DFT (PBEsol) predicts that the (1 0 1) SrNi4Ga2 surface [I4/mcm] (film thickness 7.9 Å) has a calculated bandgap energy of 0.00 eV.

HISS gives RbAgO2 [C2/c] a calculated bandgap energy of 3.72 eV.

rMS-RPBEl predicts that Hf4ZrAl [P-6] has a calculated bandgap energy of 0.00 eV.

HSE06 hybrid DFT predicts that Mg2Y3Au3In [Amm2] has a calculated bandgap energy of 0.00 eV.

TASK gives the (0 1 0) Ba2Se3 surface [P-1] (film thickness 14.7 Å) a calculated bandgap energy of 2.43 eV.

r2SCAN meta-GGA predicts that the (11-20) Ta4GaGeC2 surface [P-6m2] (film thickness 4.7 Å) has a calculated bandgap energy of 0.00 eV.

HSE06 hybrid DFT gives a (001)-cut slab of CaPtH4 (about 10 Å thick, orientation given in the ordered crystal's axes, with fluorine in place of the outermost hydrogen) a calculated bandgap energy of 2.51 eV.

DFT (PBEsol) gives LaTiIr2Ga [I-4m2] a calculated bandgap energy of 0.00 eV.

DFT (PBEsol) predicts that RuIr5 [P4/mmm] has a calculated bandgap energy of 0.00 eV.

HISS gives the (0 1 0) AuBi surface [Fddd] (film thickness 9.1 Å) a calculated bandgap energy of 0.00 eV.

WC gives CsAsH2 [Cm] a calculated bandgap energy of 1.78 eV.

HSE06 hybrid DFT gives a (010) film of La3Pd3Ge (about 9 Å thick (on the ordered crystal's own axes), with Sc for the outermost La) a calculated bandgap energy of 0.00 eV.

HSE06 hybrid DFT gives the (1 0 0) ZrAsS surface [Immm] (film thickness 3.6 Å) (remark: doubtful) a calculated bandgap energy of 0.45 eV.

HSE06 hybrid DFT gives the (1 1 0) Pb4SnS5 surface [I4/m] (film thickness 19.7 Å) a calculated bandgap energy of 0.89 eV. Measurements on bulk Pb0.8Sn0.2S (alloy, Pnma) find a band gap of 1.22 eV (295 K, diffuse reflectance).

r2SCAN meta-GGA gives Ca2GeTe3 [Immm] a calculated bandgap energy of 1.32 eV.

DFT-LDA gives the (001) surface of Fe2Pd6Ag [C2/m] (7.6 Å film) a calculated bandgap energy of 0.00 eV.

r²SCAN+rVV10 gives the (1 0 0) SrCoSi surface [P4/nmm] (film thickness 7.7 Å) a calculated bandgap energy of 0.00 eV.

optB88-vdW predicts that Hf2TiSiC4 [P3m1] has a calculated bandgap energy of 0.81 eV.

DFT (PBEsol) gives the (100) surface of BaNi2Si [Pmmn] (4.0 Å film) a calculated bandgap energy of 0.00 eV.

PBEsol+DMFT predicts that ordered Ta0.5Nb0.5Ir2 [P1] has a calculated bandgap energy of 0.00 eV.

PBE0@PBE gives cesium silicofluoride [Fm-3m] a calculated bandgap energy of 10.24 eV.

HSE06 hybrid DFT predicts that Rh3Ni2CuAl6 [C2/m] has a calculated bandgap energy of 0.00 eV.

HSE03+SOC gives Cu2B2S2TeSe [C2] a calculated bandgap energy of 1.92 eV.

DFT (PBEsol) gives Rb2SnBr5Cl [I4mm] a calculated bandgap energy of 1.23 eV.

HSE06 hybrid DFT gives MgZn2Cd3SeSTe4 [Cm] a calculated bandgap energy of 1.67 eV.

DFT (PBEsol) gives the (10-10) PdNi5 surface [P-62m] (film thickness 3.8 Å) a calculated bandgap energy of 0.00 eV.

HSE06 hybrid DFT predicts that the (111) surface of MoZn3 [Pm-3m] (11.0 Å film) has a calculated bandgap energy of 0.00 eV.

HSE06 hybrid DFT predicts that the (110) surface of Sr2P [Fd-3m] (11.0 Å film) has a calculated bandgap energy of 0.00 eV.

DFT (PBEsol) gives the (10-10) Sr2CaAg6 surface [P6/mmm] (film thickness 21.2 Å) a calculated bandgap energy of 0.00 eV.

BEEF-vdW gives a (311)-cut slab of IrSn2 (thickness ~8 Å, Ga replacing the outermost Sn atoms) a calculated bandgap energy of 0.00 eV.

HSE06 hybrid DFT predicts that Al2Ga3P2As3 [Cm] has a calculated bandgap energy of 2.02 eV.

PBEsol+SOC predicts that PrZnSbO [P4/nmm] has a calculated bandgap energy of 0.00 eV.